Calculated properties

* Nb6SbAl [No. 200], cell parameters taken from Nb6WAl: HSE06 theoretical bandgap 0.00 eV
* RbBa2TlI6 [No. 146]: LDA theoretical bandgap 3.73 eV
* V4Ge3Sn [R3m]: PBEsol theoretical bandgap 0.00 eV
* NbZrN [No. 129]: HSE12+SOC theoretical bandgap 0.00 eV
* ordered Ga0.5Al0.5Sb0.75As0.25 [No. 25]: HSE06 theoretical bandgap 0.85 eV
* As4S3O [No. 1], -1.5% (001) biaxial strain: HSE06+D3(BJ) theoretical bandgap 1.06 eV
* PbZnSn2Se4 [No. 12]: PBEsol theoretical bandgap 0.00 eV
* CaB2C2 [No. 140]: Hartree-Fock theoretical bandgap 6.50 eV
* ordered Ni2Ga0.5Al0.5Sn [No. 47]: HSE06 theoretical bandgap 0.00 eV
* SrCa3Cl8 [Pm-3m]: HSE06 theoretical bandgap 6.25 eV
* B2NP [I-42d], -3.6% biaxial strain in the (001) plane, other dimensions held: GFN1-xTB (tight binding) theoretical bandgap 3.23 eV
* SiTe2 [No. 72]: r²SCAN+rVV10 theoretical bandgap 0.36 eV
* SnSi5C6 [No. 156]: HSE06 theoretical bandgap 1.58 eV
* 1T-PtSe2, +1.5% strain applied along the [11-20] axis: r²SCAN+D3(BJ) theoretical bandgap 0.00 eV; vs observed: PtSe2 (1T, P-3m1): band gap = 0.62 eV (film, bilayer, scanning tunneling spectroscopy)
* CsKS [No. 129]: WC theoretical bandgap 2.39 eV
* Rb2HfI6 [No. 148]: DD-r²SCANH theoretical bandgap 4.11 eV
* LiSr2CuO4 [No. 123], cell parameters taken from LiSr2AgO4: HSE06 theoretical bandgap 1.58 eV
* MgSb4O8 [No. 2]: SCAN0 theoretical bandgap 3.51 eV
* ordered Na0.5Rb0.5O [No. 44]: DD-r²SCANH theoretical bandgap 5.54 eV
* Ca2AgIn [Fm-3m]: HSE06 theoretical bandgap 0.00 eV
* OsTlOCl4 [No. 12], +2% (100) biaxial strain: SCAN+rVV10 theoretical bandgap 0.00 eV
* Ta3MoO6 [R3], on the lattice of V3MoO6: PBEsol+DMFT theoretical bandgap 0.00 eV
* LuMgNO [P4/mmm]: vdW-DF2 theoretical bandgap 0.98 eV
* alpha-Sn [No. 227], +2.25% [110]/[001] shear strain: vdW-DF3-opt2 theoretical bandgap 0.00 eV; vs observed: unstrained Sn (Fd-3m): band gap = 0 eV (at an unstated temperature)